Calculated properties

Mo1 O3 Y1 in #62 | r²SCAN+U with spin-orbit coupling | weak moment per magnetic atom 0.105 μB | canting angle 2.13 °
Cs1 Na2 O6 Pr1 Sb2 in #147 | r²SCAN+rVV10 | energy of formation -2.10 eV per atom
Ni1 O2 Rb2 in #139 | G0W0@HSE06 | least direct gap within one spin by G0W0 from HSE06 5.84 eV | splitting of the conduction edge between the spins by G0W0 from HSE06 0.00 eV | band gap by G0W0 from HSE06 5.77 eV | splitting of the valence edge between the spins by G0W0 from HSE06 0.00 eV
Au1 Nb1 in #59 | r²SCAN | bulk modulus 190 GPa
Tl2Te3 in C2/c | r²SCAN | net moment 0.00 μB per atom
Mo2 O11 V2 in #166 | r²SCAN+U | net moment 0.00 μB per atom
ordered Mg$_{0.25}$Hg$_{0.75}$S in #215 | the RPA on the volume (on r²SCAN's orbitals) | volume by the RPA 24.74 Å³ per atom
K1 Pr1 S4 Si1 in #4 | r²SCAN (remark: 4f levels left out) | calculated band gap 3.05 eV
NdNiC in P42/mmc | r²SCAN (remark: 4f moments left out) | net moment 0.00 μB per atom
rock-salt LaSb in #225 | r²SCAN+rVV10 | bulk modulus 57 GPa [expt.: bulk modulus 71.5 GPa (powder, high-pressure X-ray diffraction)]
Ba1 O8 P2 Th1 in #15 | r²SCAN0 | net moment 0.00 μB per atom
Na2C2O4 in P21/c | r²SCAN+rVV10 | shear modulus 20 GPa | Young's modulus 53 GPa
Cu2 O3 Sr1 in #65 | r²SCAN | largest atomic moment 0.51 μB | magnetisation 0.00 T | lead of parallel spins over the best other order -105 meV per magnetic atom
Ba4 Cu6 Nd2 O13 in #47 | r²SCAN (remark: 4f moments left out) | net moment 0.00 μB per atom
AgCd2InSe4 in I-42m | r²SCAN+rVV10 | energy of formation -0.61 eV per atom
ordered Mg$_{0.5}$Cd$_{0.5}$S in #115 | r²SCAN+rVV10 | bulk modulus 62 GPa
B2 Pb1 Se4 in #97 | HSE06+D3 | net moment 0.00 μB per atom
BeGaPSe in R3m | r²SCAN | net moment 0.00 μB per atom
Mg3 N2 in #164 | HSE | calculated least direct gap 2.81 eV [expt.: Mg3 N2 (Ia-3): band gap 2.8 eV]
Ni1 Sc1 Si3 in #65 | r²SCAN | net moment 0.00 μB per atom
BaMgSi in P4/nmm | r²SCAN | density 3.70 g/cm³ | energy above competing phases -98 meV/atom | cohesive energy 3.28 eV/atom | states at Fermi level 0.08 per eV per atom [expt.: density 3.81 g/cm³ (anti-PbFCl type, directly measured density)]
Zn1 Zr3 in #221 | r²SCAN | calculated band gap 0.00 eV
S in R-3 | AFQMC on cohesion (with the RPA's size correction) | cohesive energy by AFQMC 2.995 eV per atom | share of the cohesive energy that comes from correlation 67 % [expt.: S (Fddd): cohesive energy 277 kJ/mol (sublimation energy)]
Co2 Ga5 Nd1 in #71, (1 0 3) surface, nonmagnetic calculation | r²SCAN | surface energy 1.26 J/m²
Ga2 O4 Sn1 in #40 | HSE | calculated band gap 4.17 eV
h-YFeO$_{3}$ in #194 | r²SCAN | largest atomic moment 3.71 μB | magnetisation 0.00 T | lead of parallel spins over the best other order -222 meV per magnetic atom [expt.: YFeO3 (Pnma): saturation magnetisation 0.0105 T (orthoferrite, weak net moment)]
rock-salt YP in #225 | r²SCAN+rVV10 | volume 22.7 Å³ per atom [expt.: volume 22.69 Å³/atom (diffraction)]
Br6 Cs2 W1 in #139 | r²SCAN | density 4.81 g/cm³ | energy above competing phases -59 meV/atom | cohesive energy 3.24 eV/atom
Be2 Si3 Ti3 in #63 | r²SCAN | energy of formation -0.61 eV per atom
orthorhombic GdScO$_{3}$ | PET-OMat corrected by r²SCAN, by classical dynamics at 300 K | linear thermal expansion at 300 K in dynamics under a potential corrected by DFT 9.9 10⁻⁶/K
Mg2 O4 Ru1 in #91, bands: r2scan | r²SCAN | width W of the frontier d bands 1.52 eV | strongest hopping in the frontier d bands 0.376 eV | spread of the frontier d orbitals' levels 0.23 eV
Fe5Ni2 in C2/m | r²SCAN | energy of formation -0.03 eV per atom